Ca₃Nb₄O₁₂F₂(010) surface [C2/c] by r2SCAN => surface formation energy 0.93 J/m²
La₂Se₃(01-12) surface [R-3c] by r2SCAN => E_vac − E_VBM (semilocal DFT) 5.47 eV, semi-local DFT electron affinity (EA) 2.76 eV
Sc₅Nb₂B₈C₂H₂ [R-3m], NM calculation by r2SCAN => ρ 4.52 g/cm³, cohesive energy of the solid 6.16 eV atom⁻¹, electronic density of states at the Fermi level N(E_F) 0.161 per eV per atom
BaSnF₆ [R-3] by r2SCAN => stabilisation energy of the self-trapped hole relative to the delocalised hole 1.67 eV, energy of the self-trapped hole level above the valence band maximum 4.19 eV
Cu₄(SeO₃)(SeO₄)₃ [Pm] by r2SCAN+U+rVV10 => E_form -0.76 eV atom⁻¹
CaTa₈C₈ [Cmmm] by r2SCAN => bulk modulus 158 GPa
Ba₆Y₆CoPd₂₄Zn₈ [Pm-3m] by r2SCAN (remark: the magnetic order is undecided) => site magnetic moment (max.) 0.76 Bohr magnetons, net magnetization 0.00 T, Fermi-level spin polarization magnitude 9 %, energy by which FM order is favored over the best competing order 3 meV per magnetic atom
Mo₅PtGe₂ [I4/mcm] by r2SCAN => net magnetic moment μ 0.00 μB/atom
La₂PdGa [Pmma] by r2SCAN => E_form -0.73 eV atom⁻¹
Ca3Fe2Si3O12 [Ia-3d] by r2SCAN+U+rVV10 => E_form -2.97 eV atom⁻¹ [experiment: formation enthalpy = -5778.1 kJ/mol, or -2.9943 eV/atom (andradite, 298.15 K)]
CsCuTeS₇ [P2₁] by r2SCAN+rVV10 => mean surface energy of the equilibrium morphology 0.16 J/m², flatness of the equilibrium crystal habit 1.1
Si₉Se₂ [P-4m2] by HSE06 => calculated E_g 0.81 eV
Ba3AgCdS3F3 [Pmm2], (111) surface by r2SCAN => surface formation energy 0.64 J/m²
ScHf4N5 [I4/m], (001) surface by r2SCAN => surface formation energy 1.67 J/m²
La12Nb3IO28 [Pm] by r2SCAN => cell volume per atom 15.4 Å3/atom
CaPbS₂ [Cmmm] by r2SCAN+rVV10 => bulk modulus 62 GPa
Ra2InPaO6 [P4/mmm] by r2SCAN => E_form -3.07 eV atom⁻¹
BiHf4Zr3O16 [P1], start: r²SCAN by GW (G0W0@r2SCAN) => calculated E_g 2.17 eV
SrZnHf₂O₆ [R-3] by r2SCAN => net magnetic moment μ 0.00 μB/atom
Mg3Ge2Se2 [R-3m], (01-18) surface by r2SCAN+rVV10 => surface formation energy 0.64 J/m²
BaSrSiO₄ [P2₁2₁2₁] by HSE06 => calculated E_g 6.62 eV
Ni₂TiIn [Fm-3m] by r2SCAN => E_form -0.37 eV atom⁻¹ [experiment: formation enthalpy = -114 kJ/mol (298 K, direct reaction calorimetry)]
ZnNi12O6(OH)10F4 [Cm] by r2SCAN+U => calculated E_g 3.10 eV
ordered Na₀.₈₇₅Li₀.₁₂₅PtAsS₂ [P1] by r2SCAN, over all directions => CBM effective mass 0.62 m_e